First-principles data

Calculations on VRu2NiSi2 in Pmc21 with SevenNet-0 (machine-learned potential) yield a lowest q = 0 optical phonon frequency ν_opt (minus sign if imaginary) of 42.74 1/cm.

Calculations on CaKCO₃F in P-6m2 ((0001) plane strained biaxially by -2%) with DFT (PBE) yield a V/N of 14 Å3/atom. Measurements on unstrained CaKCO3F (P-6m2) find a volume of 14.34 Å³/atom (295 K, diffraction).

Calculations on NiCo₂Ru₃ in P-3m1 with DFT (PBE) yield a mean density of states in a window of roughly ±0.2 eV centred on EF of 1.363 states/eV per atom, an electron spin polarization in an energy window around EF of -7.63 % and a maximum site-projected spin moment of 1.270 μ_B.

With DFT (r2SCAN), we obtain for PtNiAl3 in P3m1 a mean density of states in a window of roughly ±0.2 eV centred on EF of 0.192 states/eV per atom.

Calculations on AlGaInP₃ in P3m1 with DFT (PBEsol) yield a computed band gap of 1.1 eV.

Calculations on Co₃Zr₃Ge₂Si in P-6 with DFT (PBEsol) yield a DOS at EF of 0.754 states/eV per atom, an electron spin polarization in an energy window around EF of -2.90 % and a maximum site-projected spin moment of 0.162 μ_B.

With PET-OMAD-S (machine-learned potential), we obtain for ordered W₀.₅Mo₀.₅O₃ in Imma (ε_[001] = +2.4%, uniaxial) a V/N of 14 Å3/atom.

With PET-OMAD-S (machine-learned potential), we obtain for NbB₂ in P6/mmm (cell parameters taken from ZrB₂) a lowest q = 0 optical phonon frequency ν_opt (minus sign if imaginary) of 332.4 1/cm.